First-principles data

Task: estimate the GGA-PBEsol result for Cs2MnCuI6 (P-3m1).
Answer: density of states within about 0.2 eV of the Fermi level 0.540 states/eV per atom, spin polarisation near the Fermi level 65.25 % and largest spin moment on one atom 4.310 μB

Q: What does DFT-LDA give for Ba2CuTeSe6 (I4/m) (remark: doubtful: it includes the strain energy of another functional's geometry)?
A: The formation energy is -0.8 eV per atom.

Task: estimate the GGA-PBE result for NiAs-type nickel bismuthide.
Answer: volume 20 Å³ per atom

Q: What does GGA-PBE give for a two-dimensional structure of AgGaSSe (using the InGaSSe cell parameters)?
A: The density of states within about 0.2 eV of the Fermi level is 0.590 states/eV per atom.

Task: estimate the GGA-PBEsol result for rutile WO2 (P42/mnm).
Answer: volume 11 Å³ per atom
Measurements on WO2 (P21/c) find a volume of 11.09 Å³/atom (diffraction).

Q: What does GGA-PBEsol give for C16 Zr2Ni (+3% (100) biaxial strain)?
A: The density of states within about 0.2 eV of the Fermi level is 1.037 states/eV per atom, the energy relative to the unstrained cell is 11.39 meV/atom and the mean in-plane stress, positive in tension is 3.212 GPa.

Task: estimate the LDA+U result for β-H2NiO2 (0.5 GPa).
Answer: net magnetic moment 0.4 μB per atom

Task: estimate the WC result for Y2InGaO6 (P-6m2) (uniaxially strained by -2% along [1-100]).
Answer: mean electron effective mass 0.37 electron masses

Q: What does DFT-LDA give for a two-dimensional structure of Sn2Ge2Se5S3 (biaxially strained in plane by -1.2%) (remark: doubtful)?
A: The ionization potential is 6.1 eV.

Task: estimate the GGA-PBE result for Ca2PbCl6 (P-3m1).
Answer: lowest optical phonon at the zone centre (negative if imaginary) 45.60 cm⁻¹

Task: estimate the SevenNet-l3i5 (machine-learned potential) result for zinc germanium nitride (P3m1).
Answer: formation energy 0.0 eV per atom

Task: estimate the HSE06@PBE result for HfZr2GeO8 (Pmm2).
Answer: computed smallest direct gap 2.447 eV

Task: estimate the DFT-LDA result for In3GaSe3S (P3m1).
Answer: formation energy -0.5 eV per atom

Task: estimate the GGA-PBE result for VOTe (Cmmm).
Answer: computed band gap 0.0 eV

Task: estimate the GGA-PBEsol result for MnCo4Ni3 (P-4m2) (uniaxially strained by +1% along [001]).
Answer: lattice constant a 3.493 Å, lattice constant c 6.973 Å, density 9.110 g/cm³, mean distance to the nearest neighbour 2.435 Å, shortest distance from Co to its first shell of neighbours 2.412 Å and longest distance from Co to its first shell of neighbours 2.525 Å

Task: estimate the PET-MAD-S 1.6 (machine-learned potential) result for Zn2BNbAs4 (I-4).
Answer: volume 21 Å³ per atom